DFT results

formula; space group; system; method; volume [Å^3/atom]; lab value
Li2GeP2; I-42d, no. 122; -; HSE06 hybrid DFT; 18.4; -
RbK2Br3; I4/mmm, no. 139; -; r2SCAN+rVV10; 36.8; -
BaCo2O4; P21, no. 4; -; r2SCAN+U; 15.8; -
HgZn2FeS4; P-4m2; -; r2SCAN meta-GGA; 21.0; -
BiMnO(AsO4); P-1, no. 2; -; r2SCAN+U; 13.9; -
KBaLaWO6; F-43m, no. 216; -; r2SCAN meta-GGA; 15.8; -
CsCr5Te4Se4; C2/m, no. 12; -; r2SCAN meta-GGA; 25.6; -
GdAl3C3; P63/mmc, no. 194; -; r2SCAN meta-GGA; 12.7; -
Ag3Ni2O4; P63/mmc, no. 194; -; r2SCAN meta-GGA; 11.6; volume = 11.72 Å³/atom (diffraction)
SbBr4Cl; P-1, no. 2; -; r2SCAN+D4; 32.0; -
Th2TeI2; R-3m; -; r2SCAN+rVV10; 33.9; -
NaBaInP2; P21/c, no. 14; -; DFT (PBE); 27.5; -
Rb2Pd; Fm-3m, no. 225; -; DFT (PBE); 46.4; -
Zr2Mn3Cu; R-3m, no. 166; -; r2SCAN meta-GGA; 16.6; -
LiF; P42/mnm; -; r2SCAN meta-GGA; 10.3; LiF (Fm-3m): volume = 8.17 Å³/atom (diffraction)
LaSbSe; Pnma, no. 62; -; r2SCAN+rVV10; 27.9; -
V5Si3N; P63/mcm, no. 193; -; r2SCAN meta-GGA; 11.8; -
K2SnBi; Pbcm; -; r2SCAN meta-GGA; 37.4; -
SrCo3(P2O7)2; P21/c, no. 14; -; r2SCAN+U; 11.6; volume = 11.52 Å³/atom (293 K, diffraction)
Mg2CrI6; C2/m; -; r2SCAN+rVV10; 33.9; -
SrMnNiAs2; P4/nmm, no. 129; -; r2SCAN meta-GGA; 20.1; -
Ba2GaGeN; P21/m, no. 11; -; r2SCAN meta-GGA; 27.1; volume = 26.90 Å³/atom (diffraction)
MgNb2Si2; P4/mbm, no. 127; no spin; r2SCAN meta-GGA; 16.0; -
BaCa2F6; Immm, no. 71; -; r2SCAN meta-GGA; 15.5; -